SrIn2O4 [C2]
functional: MACE-MPA-0 (machine-learned potential)
atomic volume: 16 Å^3/atom
measured: SrIn2O4 (Pnma): volume 13.10 Å³/atom (diffraction)

GeSi5 [Imm2]
functional: PBEsol
isotropic shear modulus μ (Hill approximation): 60.18 GPa
modulus of elasticity (Hill average): 147.5 GPa
polycrystalline Poisson's ratio ν (Hill average): 0.226
estimated Vickers hardness (empirical correlation): 9.087 GPa
longitudinal sound velocity v_l (polycrystalline): 7.674 km/s